| Crystal | Symmetry | experiment | Functional | Volume [Å³ per atom] |
|---|---|---|---|---|
| Ni3InGe2 | P6/mmm | - | DFT-r2SCAN | 14.7 |
| AuSiP | R3m | - | r²SCAN+rVV10 | 20.1 |
| CaTi2S4 | P-1 | - | DFT-r2SCAN | 20.3 |
| AgMg2GaS4 | I-42m | - | DFT-HSE06 | 22.2 |
| potassium perbromate | I41/a | KBrO4 (Pnma): volume = 16.50 Å³/atom (diffraction) | DFT-HSE06 | 17.1 |
| Ag2CdSiTe3S | Cm | - | HSEsol | 27.9 |
| Cu8As | I4/mmm | - | DFT-r2SCAN | 12.0 |
| FeCo2B | Pnma | - | DFT-r2SCAN | 9.5 |
| germanium diarsenide | Pbam | - | r²SCAN+D4 | 24.2 |
| pyrochlore lutetium stannate | - | - | r²SCANh | 12.3 |
| La2PtSi2 | C2/m | - | DFT-r2SCAN | 23.7 |
| Dy3GaO6 | Cmc21 | volume = 13.43 Å³/atom (diffraction) | DFT-r2SCAN | 13.2 |